Computed values

Calculations on TaZrCrRu [P4mm] with r²SCAN+rVV10 yield a calculated energy band gap of 0.00 eV.
With HSE06, we obtain for TiNbPtAl3 [Amm2] a calculated energy band gap of 0.00 eV.
Calculations on ZrAu2In [Pmmm] (on the lattice of ZrIr2In) with r2SCAN yield a calculated energy band gap of 0.00 eV.
Calculations on Ga3PSb2 [Imm2] (with the lattice vectors of In3PSb2) with r2SCAN yield a calculated energy band gap of 0.00 eV.
Calculations on lithium hydroselenide [Cc] ([001] axis strained by +1.6%, remaining dimensions unchanged) with r2SCAN yield a calculated energy band gap of 3.30 eV.
With LDA, we obtain for AsP3Te6 [Cm] (remark: doubtful: the gap is so narrow that the bands may be crossed or inverted) a calculated energy band gap of 0.06 eV.
Calculations on Cd3Nb2O8 [C2/m] with DD-RSH-CAM yield a calculated energy band gap of 5.95 eV.
Calculations on Rb2PbZnF6 [Fm-3m] with DD-RSH-CAM yield a calculated energy band gap of 7.84 eV.
With HSE06, we obtain for RbO2Cl [Cmcm] (with the lattice vectors of CsO2Cl) a calculated energy band gap of 4.30 eV.
Calculations on Ga7PSb6 [I-4m2] with M06-2X yield a calculated energy band gap of 2.99 eV.
With HSE06+D3(BJ), we obtain for gallium monosulfide [R-3m] ([1-100]–[0001] shear strain: +3.38%) a calculated energy band gap of 2.40 eV. In the lab, GaS (3-layer polytype, R-3m) shows a band gap of 2.55 eV (film, room-temperature photoluminescence).
Calculations on ordered Zn0.5Hg0.5Te [P3m1] (+3% isotropic strain within the (11-20) plane) with HSE06 yield a calculated energy band gap of 0.39 eV.
Calculations on Pd3Si2 [P-3m1] with r2SCAN yield a calculated energy band gap of 0.00 eV.
Calculations on strontium aluminosilicate [P-3] (with the lattice vectors of BaAl2Si2O8) with r2SCAN yield a calculated energy band gap of 5.33 eV.
Calculations on TaIrCo4 [F-43m] with TM yield a calculated energy band gap of 0.00 eV.
With HSE06, we obtain for LiInAs [P-3m1] (on the lattice of LiInP) a calculated energy band gap of 0.72 eV.